DFT results

Sb1 Sc1 Te1 (space group Pnma); HSE06; theoretical E_g^dir: 0.810 eV
Ag1 Ca1 La1 Te3 (space group P21/m), (010) facet, 10.8 Å thick film; HISS+SOC; theoretical E_g^dir: 1.447 eV
Be1 Cs1 F3 (space group P212121); PBEsol; theoretical E_g^dir: 6.896 eV
HfSbTe (space group Immm), (100) surface, 3.8 Å film; r2SCAN; theoretical E_g^dir: 0.523 eV
Ag2AlBSe4 (space group I-4), (100) surface, 11.5 Å film; HSE06; theoretical E_g^dir: 1.606 eV
Al3BP3As (space group Pmm2), (100) surface, 9.2 Å film; PBEsol (remark: doubtful: the gap is so narrow that the bands may be crossed or inverted); theoretical E_g^dir: 0.650 eV
SnGeBi4Se8 (space group Cm), sheet, 1 layer; HSE06+D3(BJ); theoretical E_g^dir: 0.521 eV
O6 Sc1 Ta1 Zr1 (space group P42nm), (100) facet, 4.8 Å thick film; HSE06; theoretical E_g^dir: 5.597 eV
Al3BNP3 (space group Cm), (010) surface, 3.5 Å film; HSE12; theoretical E_g^dir: 3.428 eV
GaAl3P3As, (11-20) film, about 10 Å thick (on the ordered crystal's own axes), with Sb for the outermost As; HISS+SOC; theoretical E_g^dir: 2.564 eV
barium triselenide (BaSe3) (space group Cmcm); HSE06; theoretical E_g^dir: 1.159 eV [measured: BaSe3 (P-421m): smallest direct gap 1.7 eV (powder, optical absorption edge)]
Ca2ZnO3 (space group Cmc21), (100) surface, 11.2 Å film; HSE12s; theoretical E_g^dir: 3.431 eV